Calculated properties

At the DFT-PBEsol level, Cs2CdPH (No. 11) shows an E_form of -0.28 eV per atom.

At the HSE03 level, BaMoS4 (I41/a) (+2.4% biaxial strain in the (001) plane) shows a computed lowest direct band-gap energy E_dir of 1.800 eV.

At the rev-vdW-DF2 level, PtTiNb2S8 (No. 156) shows an average volume per atom of 19.0 Å3/atom.

According to HSE06+D3(BJ), Sc2OIBr (No. 12) (at the lattice parameters of Y2OIBr) has a computed band gap of 0.40 eV.

At the DFT-r2SCAN level, ordered Zr0.5Ti1.5B (No. 2) ((100) plane strained biaxially by -1.5%) shows a longest Zr–neighbour distance in the first coordination sphere of 2.512 Å and an out-of-plane strain ε_⊥ for the (100) orientation of 0.677 %.

According to TM, ordered InP0.8As0.2 (No. 166) has a computed band gap of 0.00 eV.

According to HSE06+D3(BJ), C10H10Br4N2Pt (No. 12) (at the lattice parameters of C10H10Cl4N2Pt) (remark: doubtful) has a harmonic mean of the directional hole effective masses of 1.954 mₑ.

Experiment gives LiCrS2 (P-3m1) an ordered moment of 2.26 μB (powder, for Cr, neutron diffraction). According to optB88-vdW, LiCrS2 (No. 12) has a harmonic mean of the directional hole effective masses of 1.556 mₑ and a maximum local spin moment of 2.652 μ_B.

At the DFT (LDA) level, CuAgIrBr6 (R3) (-2.4% biaxial strain in the (0001) plane) (remark: doubtful: the smearing may have much effect on the result) shows a spin polarisation in the vicinity of the Fermi level of -20.70 % and a maximum local spin moment of 0.215 μ_B.

According to DFT-PBEsol, Sn3Pb3S2Te4 (No. 6) has an average volume per atom of 29.7 Å3/atom.

According to vdW-DF2, Cu2CdGeTe4 (No. 82) has an average volume per atom of 32.8 Å3/atom.

At the MACE-MPA-0 (machine-learned potential) level, Ba3GeO (No. 221) shows an E_form of -1.30 eV per atom.

According to PET-OMat-S (machine-learned potential), PdSn5Sb4 (No. 139) has a lowest optical-branch frequency at the BZ center (negative for an imaginary mode) of -29.32 cm-1.

According to DFT-HSE06, PtGeNiSi3 (Pm) (on the lattice of PtPdNiSi3) has a density of states within about 0.4 eV of the Fermi energy of 0.245 states/eV per atom.

According to PET-OMat-S+D3(BJ) (machine-learned potential), C4H5BrN2O (P-1) (at 2 GPa) (remark: without LO-TO splitting) has a top zone-centre optical mode of 3539 cm-1.

At the PET-MAD-S 1.6 (machine-learned potential) level, ordered TaW0.8Mo0.2 (No. 123) (uniaxial strain ε = -1.5% along [110]) shows an average volume per atom of 16.8 Å3/atom.

At the r²SCAN-L level, Ru6CoAu (No. 200) (remark: doubtful) shows a magnetic moment of 0.22 μB per atom.

At the DFT-r2SCAN level, Sr2IrInO6 (C2/m) shows an E_form of -2.08 eV per atom.

According to PET-MAD-S 1.6 (machine-learned potential), Ca3Bi3As2PS3 (Cm) has a Voigt–Reuss–Hill shear modulus of 30.04 GPa, a Young's modulus E in the Hill approximation of 74.91 GPa, a Hill-averaged Poisson ratio of 0.247, a longitudinal sound velocity v_l (polycrystalline) of 4.030 km s⁻¹, a transverse acoustic velocity v_T in polycrystalline form of 2.337 km s⁻¹ and a Θ_D (elastic) of 261.4 K.

According to DFT-PBEsol, Mg3Hg2Se5 (I-4m2) has an E_form of -0.80 eV per atom.

At the DFT-HSE06 level, Cs2NiF4 (No. 139) shows a theoretical density of 5.008 g cm⁻³, a mean nearest-neighbour (NN) spacing of 2.309 Å, a unit cell dimension a of 4.230 Å, a lattice constant c of 14.85 Å and a mean distance d_avg of the 6 nearest atoms from the Ni site of 2.070 Å.

According to HSE06+D3(BJ), C6H2F4 (No. 14) (pressure: 8 GPa) has a lowest optical-branch frequency at the BZ center (negative for an imaginary mode) of 66.59 cm-1.

According to DFT-PBEsol, BaBiSe2F (P4/nmm) has a median of the optical transition energies of 1.816 eV.

Measurements on NbO2 (α, I41/a) find a formation enthalpy of -795.3 kJ/mol, or -2.748 eV/atom (298 K). At the MACE-MPA-0 (machine-learned potential) level, NbO2 (I41/a) shows an E_form of -2.61 eV per atom.

At the DFT-r2SCAN level, a sheet of ZrSe3 (+2.4% equibiaxial in-plane strain) shows a mean nearest-neighbour (NN) spacing of 2.546 Å, a z_max − z_min of the atomic positions of 6.110 Å, a d_min(Zr–first shell) of 2.749 Å and a longest Zr–neighbour distance in the first coordination sphere of 2.961 Å.

At the optB88-vdW level, V7Mo2 (No. 12) (pressure: 2 GPa) shows a density of states within about 0.2 eV of the Fermi energy of 1.380 states/eV per atom.

At the DFT-r2SCAN level, CuMoSe4 (P-1) shows a computed band gap of 0.00 eV.

In the lab, ScBiO3 (C2) shows a volume of 13.73 Å³/atom (diffraction). At the MACE-MPA-0 (machine-learned potential) level, ScBiO3 (No. 164) shows an average volume per atom of 13.7 Å3/atom.

At the r²SCAN-L level, V2MoWS8 (Pmm2) (remark: doubtful: it includes the strain energy of another functional's geometry) shows an E_form of -0.95 eV per atom.

According to DFT-PBEsol, Cu2AuGaSe4 (No. 121) ((100) plane strained biaxially by -1%) has an average volume per atom of 21.9 Å3/atom.

At the rVV10 level, ordered HfS1.5Se0.5 (No. 160) shows an E_form of -1.38 eV per atom.

According to rev-vdW-DF2, ZrTiSnS6 (No. 146) has an E_form of -1.16 eV per atom.